Benchmark for gibbsite Al(OH)3 (P21/c)

Volume: calculated: the RPA on the volume (on r²SCAN's orbitals) 7.69 Å³/atom; r²SCAN+rVV10 7.38 Å³/atom | lab: 7.39 Å³/atom (diffraction)
Highest zone-center phonon (calculated without LO-TO splitting): calculated: r²SCAN+rVV10 3743 cm⁻¹ | lab: 3620 cm⁻¹ (gibbsite, powder, infrared spectroscopy)
Formation energy: calculated: r²SCAN+rVV10 -1.915 eV/atom; the RPA on formation and cohesion (on r²SCAN's orbitals) -1.9 eV/atom | lab: -2586.7 kJ/mol for Al2O3(H2O)3, or -1.9149 eV/atom (formation enthalpy, gibbsite, 298 K); -618.2 kcal/mol for Al2O3(H2O)3, or -1.915 eV/atom (formation enthalpy, 298 K); -613.7 kcal/mol for Al2O3(H2O)3, or -1.901 eV/atom (formation enthalpy, gibbsite, 298 K)
Density: calculated: derived from the RPA on the volume (on r²SCAN's orbitals) 2.406 g/cm³; r²SCAN+rVV10 2.51 g/cm³ | lab: 2.4 g/cm³ (gibbsite, specific gravity); 2.421 g/cm³ (gibbsite, from unit cell); 2.42 g/cm³ (monoclinic, 298 K)
Cohesive energy: calculated: r²SCAN+rVV10 4.67 eV/atom; the RPA on formation and cohesion (on r²SCAN's orbitals) 4.41 eV/atom | lab: 716.42 kcal/mol, or 4.4381 eV per atom (enthalpy of atomisation at 298.15 K)